| Formula | Symmetry | System | Method | Remark | Result | measured |
|---|---|---|---|---|---|---|
| Ga3VO7 | R3m | - | GGA-PBEsol | - | ΔE$_f$ -2.1 eV/atom | - |
| HfZrSi$_2$ | P4/mmm, No. 123 | uniaxial strain ε = +1% along [100] | GGA-PBEsol | without LO-TO splitting | highest Γ-point phonon frequency 366 1/cm | - |
| Sc$_2$NO | R$\bar{3}$m, No. 166 | - | LDA | - | electronic DOS in a window of about ±0.2 eV centered on the Fermi energy 0.270 states/eV per atom; ⟨v$_F$⟩ 6.720 10⁵ m/s | - |
| GeSiO$_3$ | Pm$\bar{3}$m, No. 221 | lattice parameters set to GeTiO$_3$ values | mBJ | - | threshold energy for strong absorption (10 per micrometer) 3.860 eV; reflectivity at 589 nm 17.74 %; refractive index n (λ = 589 nm) 2.455; optical constant k at λ = 589 nm 0.000; refractive index n (λ = 193 nm) 1.935; optical constant k at λ = 193 nm 1.883 | - |
| MgCd2Hg2Te5 | I-4m2 | +1% uniaxial strain along [001] | GGA-PBEsol | - | atomic volume 34 Å³ per atom | - |
| ScTiN$_2$ | P4/mmm, No. 123 | - | TM | - | atomic volume 10 Å³ per atom | - |
| anatase-type ZrO$_2$ | - | - | r²SCAN | - | atomic volume 14 Å³ per atom | ZrO2 (P21/c): volume 11.73 Å³/atom (298 K, diffraction) |
| Ta$_3$CoNi$_2$Si$_3$ | P3m1, No. 156 | - | HSE | - | theoretical band-gap energy 0.0 eV | - |
| CoCu$_2$Pt$_2$Pd$_4$ | Imm2, No. 44 | - | GGA-PBEsol | - | theoretical band-gap energy 0.0 eV | - |
| C2H10N2O5 | P21212 | +1.6% biaxial strain in the (100) plane | RS-DDH | - | theoretical band-gap energy 7.6 eV | - |
| PdRuF6 | P3 | - | SevenNet-0 (machine-learned potential) | - | polycrystalline transverse sound velocity 1.811 km s⁻¹; elastic Debye temperature θ$_D$ 244.9 K | - |
| KYIn$_2$Cl$_6$ | R3, No. 146 | ordered, space group R3, 70% unlike pairs | GGA-PBEsol | doubtful: it relaxed to a cell whose proportions differ from the given one's by over 8% | E$_{rel}$ (reference: R3 ordering, 100% unlike pairs) 2.650 meV atom⁻¹ | - |
| BaSr$_3$O$_4$ | Pm$\bar{3}$m, No. 221 | - | GGA-PBEsol | - | atomic volume 18 Å³ per atom | - |
| CsMg$_3$CdBi$_3$ | Pmm2, No. 25 | - | r²SCAN+D3(BJ) | - | m$_h$* (harmonic average over directions) 0.375 m_0 | - |
| BiTe$_2$I$_4$ | P$\bar{1}$, No. 2 | - | MN12-SX | - | theoretical lowest direct bandgap 1.159 eV | - |
| Ga$_2$AlN$_2$Sb | P6$_3$mc, No. 186 | external pressure of 1.5 GPa | r²SCAN+D3(BJ) | - | ΔV/V -2.357 % | - |